DFT results

[DFT (PBEsol)] Ge2 O8 Si1 Sn1 in Immm: hole effective mass m_h* harmonically averaged over directions = 1.330 mₑ
[PET-OMat-S+D3(BJ) (machine-learned potential)] 3R-MoS₂, +2% axial strain in the [0001] direction: volume per atom = 17.8 Å³/atom; vs measured: unstrained MoS2 (R3m): volume = 17.73 Å³/atom (diffraction)
[DFT (LDA)] Al3 Ga1 N6 Y2 in P3m1: softest optical mode frequency at q = 0 (negative if unstable) = 75.52 cm^-1
[PET-OMat-S+D3(BJ) (machine-learned potential)] Al1 Ga1 O3 in Cm, +0.8% axial strain in the [001] direction: E_strain = 0.574 meV/atom, axial stress under uniaxial loading (tensile positive) = 2.144 GPa
[DFT (PBE)] Pt1 S2 Se2 Zr1 in P2/m (remark: doubtful: it includes the strain energy of another functional's geometry): heat of formation = -0.82 eV per atom
[MACE-MPA-0 (machine-learned potential)] Co3 Rh1 in Cmmm: Voigt–Reuss–Hill shear modulus = 112.2 GPa, Young's modulus E in the Hill approximation = 284.9 GPa
[SCAN] Hf1 O4 Sn1 in Cmmm: volume per atom = 12.2 Å³/atom
[hybrid DFT (HSE06)] SrTiO3 in P4mm: calculated smallest valence-to-conduction band gap at the same k-point = 3.714 eV; vs measured: SrTiO3 (cubic perovskite): smallest direct gap = 3.75 eV (298 K, Gamma-Gamma)
[PBE+D3(BJ)] Al1 Mg1 in R3̄m, +1% axial strain in the [11̄00] direction: density of states N(E) averaged over approximately E_F ± 0.2 eV = 0.411 states/eV per atom, avg. Fermi velocity v_F = 11.79 10⁵ m/s
[PET-OMat-S (machine-learned potential)] L12 Ni3Ge in Pm-3m: volume per atom = 11.4 Å³/atom
[DFT (PBE)] Ge1 O4 Pb1 in I4₁md, lattice parameters set to PbSiO₄ values: average distance from each atom to its closest neighbor = 1.903 Å, mean bond length between the Ge site and its 4 nearest neighbours = 1.869 Å
[PBEsol+D3] MgZn3O4 in P3m1, +1.6% biaxial strain in the (0001) plane: effective mass of electrons = 0.21 mₑ
[DFT (PBE)] Ba2TiRuO6 in Fm-3m, +1.5% shear strain between [110] and [001]: average distance from each atom to its closest neighbor = 2.169 Å, d_min(Ba–first shell) = 2.830 Å, maximum first-shell bond length around barium = 2.860 Å
[DFT (PBEsol)] ordered Cd₀.₅Zn₀.₅O in R3m, under +1.12% shear between [112̄0] and [0001]: E_strain = 0.096 meV/atom, σ_shear = 0.194 GPa
[rVV10] Bi1 Sb1 Sn1 Te4 in R3m: volume per atom = 34.8 Å³/atom
[vdW-DF-cx] ordered Ge₀.₅Si₀.₅O₂ in C2/m, at 1.5 gigapascals: effective mass of electrons = 0.38 mₑ
[DFT (PBEsol)] Ba2 Nb1 S6 Ti1 in P3̄m1, -0.8% axial strain in the [11̄00] direction: average strain perpendicular to the loading direction = 0.190 %
[PET-OMat-S (machine-learned potential)] Ge2 La1 Mg2 in P3̄m1: Voigt–Reuss–Hill shear modulus = 23.17 GPa, Young's modulus E in the Hill approximation = 60.36 GPa, stiffness matrix element C11 = 86.35 GPa, stiffness matrix element C12 = 36.36 GPa, stiffness matrix element C13 = 38.84 GPa, stiffness matrix element C33 = 62.79 GPa
[DFT (PBEsol)] Ga2 In1 N4 Y1 in R3m: theoretical density = 7.239 g/cm^3, average distance from each atom to its closest neighbor = 2.230 Å, a = 3.210 Å, lattice parameter c = 30.79 Å, mean bond length between the In site and its 6 nearest neighbours = 2.309 Å
[DFT (PBE)] S2 Se2 Sn1 Ti1, two-dimensional crystal, +3% equibiaxial in-plane strain: total DOS at the Fermi energy = 0.212 states/eV per atom, E_strain = 13.57 meV/atom, average in-plane stress σ_2D (+ tensile, − compressive) = 1.784 N/m
[DFT (LDA)] O4 Ru3 in Fd3̄m: net magnetic moment μ = 0.09 μB per atom
[DFT (r2SCAN)] Ni1 Ru1 Si2 in P4/mmm: heat of formation = -0.43 eV per atom
[GFN1-xTB (tight binding)] ordered MoS₁.₇₅Se₀.₂₅ in P3m1, biaxially strained by -4.5% in the (0001) plane, cell otherwise fixed (remark: doubtful: it relaxed to a cell whose proportions differ from the given one's by over 8%): calculated band gap = 1.00 eV
[DFT (PBEsol)] O5 Sn1 W1 in Pm: softest optical mode frequency at q = 0 (negative if unstable) = -104.5 cm^-1